DFT (PBEsol) run on (100) tetragonal SrCuCrAs2 surface (I-4m2, No. 119), film 6.0 angstroms in thickness finished: surface energy = 1.12 J/m2
rVV10 run on trigonal Nb3PtS8 (P-3m1, No. 164) finished: elastic constant C33 = 46.98 GPa, elastic constant C44 = 13.43 GPa, highest zone-centre vibration of the computed cell = 339.8 cm⁻¹, Poisson's ratio (Hill average) = 0.285
r2SCAN+D3(BJ) run on monoclinic Sn2PtS4Se2 (Cm, No. 8) (remark: doubtful) finished: hole mass (harmonic mean over directions) = 0.673 m_e
PET-OMat-S (machine-learned potential) run on cubic Ti2CoCu (Fm-3m, No. 225), Zn replacing Cu, 1 in every 8 substituted finished: substitution energy = -0.05 eV
HISS run on (11-20) rhombohedral ordered In0.25Ga0.75P0.75As0.25 surface (R3m, No. 160), film 5.9 angstroms in thickness finished: computed smallest direct gap = 1.412 eV
HSE06 hybrid DFT run on (110) triclinic Cs2ThH2S4 surface (P-1, No. 2), film 13.1 angstroms in thickness finished: ionization energy = 5.41 eV
HSEsol run on (100) monoclinic Ti4Mo3 surface (C2/m, No. 12), film 9.5 angstroms in thickness (remark: doubtful: it includes the strain energy of another functional's geometry) finished: surface energy = 2.89 J/m2
r2SCAN meta-GGA run on monoclinic KHgC3N3S3 (P21/m, No. 11) finished: lattice constant a = 11.04 Å, lattice constant b = 4.072 Å, lattice constant c = 11.39 Å, β of the conventional cell = 115.6 °; vs experiment: a = 11.273, b = 4.077, c = 10.976 Å (single crystal, 293 K, single-crystal X-ray diffraction, on the paper's own axes)
HSE06 hybrid DFT run on orthorhombic Ba5Ag3 (Fmmm, No. 69), neutral Ag vacancy (site 1 of 3), Ba-rich case, periodic cell with 32 atoms (remark: doubtful: it includes the strain energy of another functional's geometry) finished: formation energy = 0.40 eV
HSE06 hybrid DFT run on tetragonal BaPtGaSn2 (I4mm, No. 107) finished: density of states within about 0.4 eV of the Fermi level = 0.296 states/eV per atom
r2SCAN meta-GGA run on hexagonal MgCN2 (magnesium cyanamide) (P63/mmc, No. 194), Sb replacing Mg, 1 in every 18 substituted finished: substitution energy = 6.81 eV
DFT-LDA run on orthorhombic ordered Mg0.2Zn0.8Se0.8Te0.2 (Imm2, No. 44) finished: hole mass (harmonic mean over directions) = 0.268 m_e
HISS run on (001) orthorhombic Ca3RhCu surface (Pmmn, No. 59), film 12.9 angstroms in thickness finished: computed band gap = 0.00 eV
MACE-MPA-0 (machine-learned potential) run on (100) monoclinic HfVO4 surface (C2/m, No. 12), film 18.1 angstroms in thickness finished: surface energy = 0.91 J/m2
AM05 run on ramsdellite titanium dioxide (Pnma, No. 62), Mg replacing Ti, 1 in every 8 substituted finished: net spin moment of the cell = 2 μB, largest spin moment on one atom = 0.459 μB
SCAN+rVV10 run on monoclinic Cu2BiF8 (C2/m, No. 12) finished: net magnetic moment = 0.26 μB/atom
revM11 run on RbHg2F5 (Immm) finished: computed widest gap near the Fermi level = 8.761 eV, computed gap between filled and empty levels = 8.761 eV
DFT (PBEsol) run on (100) orthorhombic ordered Mg0.25Zn0.75O surface (Cmcm, No. 63), film 7.8 angstroms in thickness finished: surface energy = 2.81 J/m2
PET-OMat-S (machine-learned potential) run on tetragonal NiPtCu6 (P4/mmm, No. 123) finished: energy of mixing from PtCu3 and NiCu3 in the Pm-3m structure = 7.238 meV/atom
HSE06 hybrid DFT run on tetragonal AuTlS2 (P4/mbm, No. 127) finished: computed widest gap near the Fermi level = 0.603 eV, computed gap between filled and empty levels = 0.603 eV
HSE06 hybrid DFT run on orthorhombic FeSeO4 (iron(II) selenate) (Pmn21, No. 31), N replacing O (site 1 of 3), x_N = 12.5% (remark: not the ground state) finished: computed gap between filled and empty levels = 1.689 eV, net spin moment of the cell = 9 μB, largest spin moment on one atom = 4.119 μB
mBEEF run on AlB6N7 (C2), neutral N vacancy (site 3 of 4), 56-atom cell finished: net spin moment of the cell = 0.999 μB, largest spin moment on one atom = 0.138 μB
r2SCAN+SOC run on Zr2C (P-3m1) finished: volume = 17.5 Å³/atom
r2SCAN meta-GGA run on TiVAl2, (100)-oriented film, approximately 8 Å in thickness, {110}-oriented in the parent tetragonal frame, indium in place of the outermost aluminum (remark: doubtful) finished: work function = 4.19 eV